Simulation summary

rhombohedral AlBNAs (space group R3m), under biaxial strain of +2.4% in the (10-10) plane by PET-OMAD-S (machine-learned potential) → V/N 12.8 A^3/atom
cubic Cu₂O (space group Pn-3m), P = 8 GPa by PET-OMat-S+D3(BJ) (machine-learned potential) → V/N 12.0 A^3/atom; vs experiment: Cu2O (Pn-3m) at ambient pressure: volume = 12.97 Å³/atom (diffraction)